formula, symmetry, case, functional, remark, result, experimental value
MgZn3Te4, P-43m, -3% biaxial strain in the (110) plane, r²SCAN, -, computed smallest direct gap 1.801 eV, "unstrained MgZn3Te4 (alloy, F-43m): band gap = 2.4 eV (UV-vis-NIR transmittance)"
P2O3, "Fdd2, orthorhombic", -, GGA-PBEsol, -, computed smallest direct gap 4.015 eV, -
Pb3Hg2ZnS6, "P3m1, trigonal", -, LDA, -, computed smallest direct gap 0.489 eV, -
chalcopyrite CuGaTe2, -, "+3% uniaxial strain along [110], other dimensions held", HSE, -, "computed smallest direct gap 1.194 eV; energy relative to the unstrained cell 6.788 meV/atom; uniaxial stress, positive in tension 2.550 GPa", "unstrained CuGaTe2 (chalcopyrite, I-42d): band gap = 1.23 eV"
YSc2AlN4, "R-3m, rhombohedral", +1.6% biaxial strain in the (10-10) plane, r2SCAN+D3(BJ)-ATM, -, computed smallest direct gap 1.590 eV, -
CsNaCaH4, "I4mm, tetragonal", -, PBEsol+D3(BJ), -, computed smallest direct gap 2.664 eV, -
ordered In0.25Ga0.5Al0.25Sb, "P3m1, trigonal", -, HSE, -, computed smallest direct gap 0.565 eV, -
Al3PAsSb, "Cm, monoclinic", -, SOGGA, -, computed smallest direct gap 0.663 eV, -
ordered Mg0.4Zn0.6S0.2Se0.8, "R3m, rhombohedral", +1.6% biaxial strain in the (10-10) plane, LDA, -, computed smallest direct gap 1.113 eV, -
Cs2RbScF6, Fm-3m, on the lattice of Cs2RbAlF6, SCAN, -, computed smallest direct gap 8.238 eV, -
Sn3S2Se4, P-3m1, -, r2SCAN+D3(BJ), -, computed smallest direct gap 1.257 eV, -
In3Al3Sb2As4, "P3m1, trigonal", at 1 GPa, GGA-PBEsol, -, computed smallest direct gap 0.184 eV, -
ordered Al0.6Ga0.4Sb0.4As0.6, "Cm, monoclinic", -0.5% biaxial strain in the (001) plane, HSE, -, "computed smallest direct gap 1.721 eV; energy relative to the unstrained cell 0.500 meV/atom; mean in-plane stress, positive in tension -0.635 GPa", -
Li2O, Fm-3m, -, r2SCAN+D4, -, computed smallest direct gap 6.268 eV, -
In2Ga4PSb5, "P3m1, trigonal", -, HISS, -, computed smallest direct gap 0.504 eV; hole mass (harmonic mean over directions) 0.162 m_e, -
MgAg2SnS4, P-42m, -, HSE, -, computed smallest direct gap 1.630 eV, -
Be4SO3, "Amm2, orthorhombic", "+2% biaxial strain in the (001) plane, other dimensions held", GGA-PBEsol, -, computed smallest direct gap 2.858 eV, -
CsHF2, R-3m, -, HSE, -, computed smallest direct gap 8.304 eV, -
ordered AlP0.5As0.5, "P3m1, trigonal", "+2.4% biaxial strain in the (0001) plane, other dimensions held", HSE, -, "computed smallest direct gap 2.392 eV; energy relative to the unstrained cell 15.21 meV/atom; mean in-plane stress, positive in tension 4.503 GPa", -
SrB2PtO6, R-3, +3% biaxial strain in the (11-20) plane, r2SCAN0, -, computed smallest direct gap 5.097 eV, -
AgIn3As2Se2, "P-4m2, tetragonal", -, r2SCAN0, -, computed smallest direct gap 1.261 eV, -
Sr2AlTaO6, "P4/mmm, tetragonal", -, HISS, -, computed smallest direct gap 3.935 eV, -
K3Bi3Te2SSe3, "Cm, monoclinic", -, PBEsol+D3, -, computed smallest direct gap 1.119 eV, -
ordered SnS1.5Se0.5, "Ima2, orthorhombic", -, LDA+SOC, -, computed smallest direct gap 0.679 eV, -
Rb2CuAuC4, "Pmmm, orthorhombic", at 0.5 GPa, HSE, -, computed smallest direct gap 3.009 eV, -
ordered Hf0.25Zr0.25Ti0.5NiGe, "Pm, monoclinic", +1.12% shear strain between [010] and [001], r2SCAN+rVV10, -, computed smallest direct gap 0.714 eV, -
Lu3TaO7, C2221, on the lattice of La3TaO7, DD-PBE0, -, computed smallest direct gap 5.706 eV, -
ZnSiN2, "R3m, rhombohedral", at 10 GPa, PBE0, -, computed smallest direct gap 3.081 eV, -
Ba2PCl, "R-3m, rhombohedral", -, rSCAN, -, computed smallest direct gap 1.420 eV, -
Sc2AlN3, "I4/mmm, tetragonal", +2% biaxial strain in the (001) plane, r²SCAN, -, computed smallest direct gap 0.826 eV, -
AgCaSbO4, "I-4, tetragonal", -, HISS, doubtful: it relaxed to a cell whose proportions differ from the given one's by over 8%, computed smallest direct gap 3.915 eV; hole mass (harmonic mean over directions) 6.277 m_e, -
Rb2AuAgTe2, C2/m, on the lattice of Rb2AuAgSe2, r²SCAN, -, computed smallest direct gap 1.754 eV, -